compound, space group, system, functional, remark, result, experiment
ordered Na2S0.5Se0.5, P4/mmm, +1% (001) biaxial strain, DFT-LDA, doubtful, hole conductivity effective mass (directional harmonic mean) 0.746 m₀, -
1T-Se2Sn, -, shear strain of +3.6% between the [1-100] and [0001] directions, rev-vdW-DF2, doubtful: the gap is so narrow that the bands may be inverted, hole conductivity effective mass (directional harmonic mean) 0.597 m₀, -
ordered Hf0.5Zr0.5S2, -, "sheet, uniaxial strain ε_xx = +2.4%, x ∥ shortest lattice vector", DFT (PBE), -, hole conductivity effective mass (directional harmonic mean) 0.249 m₀; energy relative to the unstrained structure 5.071 meV/atom; uniaxial membrane stress (negative in compression) 1.712 N/m, -
Mo4S6SeTe, Pm, at 4 GPa, GFN1-xTB (tight binding), -, hole conductivity effective mass (directional harmonic mean) 0.987 m₀, -
MgCd2HgSe4, Cm, -, DFT-LDA, -, hole conductivity effective mass (directional harmonic mean) 0.183 m₀, -
SiH, P-3m1, -, rev-vdW-DF2, doubtful, hole conductivity effective mass (directional harmonic mean) 0.282 m₀, -
buetschliite (C2CaK2O6), -, -1% (0001) biaxial strain, SCAN, doubtful, hole conductivity effective mass (directional harmonic mean) 2.200 m₀, -
Ga3AlO6, Cm, -, DFT-LDA, -, hole conductivity effective mass (directional harmonic mean) 3.182 m₀, -
Bi3InS3Se3, R3m, -2% (001) biaxial strain, DFT-LDA, -, hole conductivity effective mass (directional harmonic mean) 0.562 m₀, -
Bi2O2Se, I4/mmm, -, DFT (PBEsol), -, hole conductivity effective mass (directional harmonic mean) 0.481 m₀, "hole mass 0.3 m_e (single crystal, transverse, ARPES)"
zirconium hafnium oxide (Zr2HfO6), P-3m1, external pressure of 5 GPa, AM05, -, hole conductivity effective mass (directional harmonic mean) 0.706 m₀, -
YAlN2, P-6m2, -, DFT (PBE), -, hole conductivity effective mass (directional harmonic mean) 0.218 m₀, -
GeHfN8Si3Sn, Pm, -, LAK, doubtful, hole conductivity effective mass (directional harmonic mean) 1.671 m₀, -
magnesium cadmium zinc oxide (Mg2CdZn2O5), R3m, +2.25% (10-10) biaxial strain, DFT-LDA, -, hole conductivity effective mass (directional harmonic mean) 0.478 m₀; energy relative to the unstrained structure 7.081 meV/atom; half-trace of the in-plane stress tensor (compression negative) 4.099 GPa, -
rutile O2Ti, P42/mnm, shear strain of +4.5% between the [001] and [100] directions, DFT (PBE), -, hole conductivity effective mass (directional harmonic mean) 3.804 m₀; energy relative to the unstrained structure 7.774 meV/atom; shearing stress 5.190 GPa, "unstrained O2Ti (anatase, I41/amd): hole mass 0.8 m_e"
Ge6SSe2Te3, C2/m, -, DFT (PBE), doubtful: the gap is so narrow that the bands may be inverted, hole conductivity effective mass (directional harmonic mean) 0.043 m₀, -